Computed values

formula	symmetry	system	lab value	method	result
NaFeO2	I-42d	-	NaFeO2 (Pna21): volume 13.60 Å³/atom (diffraction)	PBE+U	mean atomic volume 14 Å^3/atom
orthorhombic AgInTeSe	I2_12_12_1	-	-	DFT (r2SCAN)	formation energy from the elements -0.4 eV atom⁻¹
orthorhombic Na3AgS2	Ibam	-	-	r2SCANh	formation energy from the elements -1.0 eV atom⁻¹
monoclinic Ca2FeCrO6	P2_1/c	-	-	r2SCAN+U	formation energy from the elements -2.4 eV atom⁻¹
LuInGa2O6	P-3m1	-	-	hybrid DFT (HSE06)	formation energy from the elements -2.3 eV atom⁻¹
orthorhombic Fe7Co4Si5	Amm2	transition: Curie	-	PBE force theorem, Monte Carlo	force-theorem Curie point 831 K
trigonal BaFeGaO4	P321	-	-	r2SCAN+U	magnetic moment per atom 0.0 μB per atom
orthorhombic TiCuAl	Cmcm	-	-	DFT (PBE)	bulk modulus 123 GPa